| compound | space group | functional | remark | highest zone-center phonon [cm⁻¹] | experiment |
|---|---|---|---|---|---|
| rocksalt LiH | - | revPBE+D3 | without LO-TO splitting | 755 | highest zone-centre phonon 590.4 cm⁻¹ (zone-centre TO phonon) |
| cubic spinel CdCr<sub>2</sub>O<sub>4</sub> | - | B3LYP | without LO-TO splitting | 688 | highest zone-centre phonon 647 cm⁻¹ (cubic spinel, single crystal, 290 K, Raman scattering) |
| orthorhombic MgFe<sub>2</sub>O<sub>4</sub> | Imma, No. 74 | hybrid DFT (HSE06) | without LO-TO splitting | 717 | - |
| rocksalt AgF | - | r²SCANh | without LO-TO splitting | 190 | zone-centre TO phonon 176 cm⁻¹ (low temperature) |
| rocksalt KI | - | SCAN | without LO-TO splitting | 103 | KI (Fm-3m): highest zone-centre phonon 101 cm⁻¹ (film, far-infrared transmission) |
| manganese(II) tungstate (MnWO4) | P2/c | r²SCAN+D4 | without LO-TO splitting | 847 | highest zone-centre phonon 885 cm⁻¹ (wolframite, 298 K, highest Raman-active mode, Ag; infrared modes not listed, Raman spectroscopy) |
| orthorhombic YFeO<sub>3</sub> | - | revPBE | without LO-TO splitting | 536 | - |
| o-TbMnO<sub>3</sub> | - | DFT (r2SCAN) | without LO-TO splitting | 649 | highest zone-centre phonon 644.4 cm⁻¹ (orthorhombic perovskite, single crystal, 300 K, far-infrared reflectivity) |
| Ruddlesden-Popper Sr<sub>2</sub>TiO<sub>4</sub> | I4/mmm, No. 139 | revTPSS | without LO-TO splitting | 554 | highest zone-centre phonon 578 cm⁻¹ (powder, Raman) |
| rock-salt MgS | Fm-3m | HSE06+D3 | without LO-TO splitting | 267 | highest zone-centre phonon 240 cm⁻¹ (infrared spectroscopy) |
| Ta<sub>4</sub>AlC<sub>3</sub> MAX phase | - | PET-OMAD, harmonic, on a structure that the potential relaxed and DFT didn't | without LO-TO splitting | 700 | highest zone-centre phonon 685 cm⁻¹ (α, highest Raman-active mode, E1g, Raman spectroscopy) |
| 1T-ZrS<sub>2</sub> | - | PBE0 | without LO-TO splitting | 343 | highest zone-centre phonon 332.7 cm⁻¹ (1T trigonal (phase I), powder, Raman scattering) |
| zinc-blende InAs | F-43m | r²SCAN+rVV10, harmonic | without LO-TO splitting | 213 | highest zone-centre phonon 217 cm⁻¹ (at room temperature, by Raman scattering) |
| ZnMn2O4 | I41/amd | r²SCAN+U | without LO-TO splitting | 670 | highest zone-centre phonon 679 cm⁻¹ (tetragonal spinel, ceramic, 300 K, micro-Raman scattering) |
| cubic CdO | Fm-3m, No. 225 | vdW-DF-cx | without LO-TO splitting | 260 | highest zone-centre phonon 262 cm⁻¹ (rocksalt, infrared measurements) |
| tetragonal Ca<sub>12</sub>Al<sub>14</sub>O<sub>33</sub> | I-4, No. 82 | B3LYP | without LO-TO splitting | 919 | - |